Computed values

IrCo in #166, -2.4% biaxial strain in the (11-20) plane, other dimensions held
functional: PBEsol
magnetic moment: 0.00 μB per atom

AlBiFe2O6 in #146, on the lattice of ScBiFe2O6
functional: RPBE
magnetic moment: 0.00 μB per atom

Ti3Mn3Sn2 in P-6m2, +1% uniaxial strain along [0001]
functional: PBE
remark: doubtful
magnetic moment: 0.69 μB per atom

TaVSe5 in #6, at 4 GPa
functional: PBEsol
magnetic moment: 0.06 μB per atom

Rb2FeZn4Sb4 in #63
functional: PBE
magnetic moment: 0.00 μB per atom

CsFe2SiAs in #107, +1.5% biaxial strain in the (001) plane
functional: PBE
magnetic moment: 0.47 μB per atom

BiVSe4 in #8, at 0.5 GPa
functional: r²SCAN+rVV10
magnetic moment: 0.11 μB per atom

TiCoGe in #189, +1.5% biaxial strain in the (0001) plane
functional: RPBE
magnetic moment: 0.13 μB per atom

VBN2 in #187
functional: LDA
remark: not the ground state; doubtful: it relaxed to a cell whose proportions differ from the given one's by over 8%
magnetic moment: 0.00 μB per atom

Fe3Co3Ga2C in #99, +1% biaxial strain in the (001) plane
functional: PBE
magnetic moment: 0.80 μB per atom

KFeSe2 in C2/c, +1.5% biaxial strain in the (001) plane
functional: PBE
remark: not the ground state
magnetic moment: 0.73 μB per atom

TmYAg2 in #225
functional: PW91
magnetic moment: 0.32 μB per atom

SnVGe2 in #115, on the lattice of SnSiGe2
functional: HSE03
magnetic moment: 0.25 μB per atom

Ca2CrSbO6 in #11
functional: r2SCAN
magnetic moment: 0.00 μB per atom
measured: Ca2CrSbO6 (P21/c): saturation moment per atom 0.236 μB (powder, 5 K, magnetometry)

B27 iron monoboride, -0.8% biaxial strain in the (001) plane
functional: LDA
magnetic moment: 0.53 μB per atom
measured: unstrained FeB (FeB type, Pnma): saturation moment per atom 0.56 μB (bulk magnetic measurements)

Y2MoN2O2 in #187, at 2.5 GPa
functional: PBE
magnetic moment: 0.14 μB per atom